SnV$_4$O$_{12}$ (space group C2, #5); HSE06; calculated direct band gap 4.48 eV; ρ 3.37 g/cm³; decomposition energy ΔE$_d$ (compound minus competing phases) 40 meV per atom
TlAgO2 (space group R-3m); HSE06; calculated direct band gap 0.74 eV; calculated E$_g$^SOC 0.26 eV
LiSrAs (space group P$\bar{6}$m2, #187); HSE06; calculated direct band gap 1.50 eV; calculated E$_g$^SOC 1.12 eV
lutetium oxide hydroxide (space group Pnma, #62); HSE06; calculated direct band gap 5.57 eV
NaMg$_2$GaTe$_4$ (space group Pnma, #62); HSE06; calculated direct band gap 2.50 eV; calculated E$_g$^SOC 2.10 eV
La$_3$ThTi$_2$V$_2$O$_{12}$ (space group P1, #1); r²SCAN; calculated direct band gap 0.22 eV
boron nitride (space group P$\bar{6}$2c, #190); HSE06; calculated direct band gap 5.40 eV [experiment: BN (hexagonal (layered), P63/mmc): smallest direct gap 6.42 eV (film, 300 K, photocurrent excitation spectroscopy)]
defect chalcopyrite cadmium indium telluride; HSE06; calculated direct band gap 1.67 eV [experiment: smallest direct gap 1.25 eV]
BaO (space group P63/mmc); HSE06; calculated direct band gap 3.50 eV; calculated E$_g$^SOC 3.46 eV [experiment: BaO (NaCl type, Fm-3m): smallest direct gap 3.98 eV (single crystal, 2 K, direct gap at X point); BaO (rocksalt, Fm-3m): band gap 4.0 eV]
titanium(IV) oxide(H); HSE06; calculated direct band gap 4.25 eV [experiment: TiO2 (anatase, I41/amd): smallest direct gap 3.5 eV]
KBiIrO6 (space group Imm2); HSE06; calculated direct band gap 1.48 eV
Li$_2$MgHf$_2$N$_4$ (space group Pm, #6); HSE06; calculated direct band gap 3.19 eV; calculated E$_g$^SOC 2.86 eV
YAgScGaO$_5$ (space group P31m, #157); HSE06; calculated direct band gap 3.77 eV
LiZn$_2$BS$_4$ (space group Pnma, #62); HSE06; calculated direct band gap 4.19 eV; ρ 3.20 g/cm³; decomposition energy ΔE$_d$ (compound minus competing phases) 51 meV per atom
Ti$_2$Ir$_2$SnS (space group I$\bar{4}$2d, #122); HSE06; calculated direct band gap 1.03 eV
KInTe$_2$ (space group R$\bar{3}$m, #166); HSE06; calculated direct band gap 1.33 eV; calculated E$_g$^SOC 0.79 eV
TlTiTaO6 (space group P21/c); r2SCAN+U; calculated direct band gap 3.01 eV
Mg2InPSe2 (space group Imm2, no. 44); HSE06; calculated direct band gap 2.65 eV
ordered In$_{0.5}$Al$_{0.5}$S (space group C2/c, #15); HSE06; calculated direct band gap 2.35 eV; calculated E$_g$^SOC 2.28 eV; ρ 3.29 g/cm³; decomposition energy ΔE$_d$ (compound minus competing phases) 49 meV per atom
Pr$_3$SbSe$_3$ (space group C2, #5); HSE06 (remark: 4f levels left out); calculated direct band gap 0.86 eV; calculated E$_g$^SOC 0.74 eV
NdAgCl$_4$ (space group P$\bar{1}$, #2); HSE06 (remark: 4f levels left out); calculated direct band gap 4.86 eV
PdPtF$_8$ (space group C2, #5); HSE06; calculated direct band gap 2.58 eV
CsHf$_2$O$_3$N (space group Imm2, #44); r²SCAN; calculated direct band gap 3.31 eV
Mg$_2$Cd$_5$Zn$_2$S$_9$ (space group C2, #5); HSE06; calculated direct band gap 2.84 eV; calculated E$_g$^SOC 2.82 eV